With r²SCAN, we obtain for monoclinic HfWTi2O8 (Cm) (+4.5% uniaxial deformation along [010]) a mean atomic volume of 13 Å3/atom. With MEAM (force field), we obtain for PdNi2 (P63/mmc) a mean atomic volume of 13 Å3/atom. Experimentally, unstrained CsPbCl3 (Pm-3m) has a volume of 35.22 Å³/atom (diffraction). Calculations on rhombohedral CsPbCl3 (R3m) (ε_biax = +0.5% in the (0001) plane) with PBEsol yield a mean atomic volume of 35 Å3/atom. Calculations on trigonal SrMg2Bi2 (P-3m1) (-2.4% uniaxial deformation along [11-20]) with PBEsol yield a mean atomic volume of 31 Å3/atom. With GFN1-xTB (tight binding), we obtain for hexagonal ordered Si0.5Ge0.5 (P63/mmc) a mean atomic volume of 19 Å3/atom. Calculations on orthorhombic YbSi (Cmcm) with r2SCAN+D3(BJ) yield a mean atomic volume of 22 Å3/atom. With PBEsol, we obtain for NiCu (P4/nmm) a mean atomic volume of 11 Å3/atom. With PET-OMAD-S (machine-learned potential), we obtain for tetragonal ordered LiCl0.8Br0.2 (I4/mmm) a mean atomic volume of 17 Å3/atom.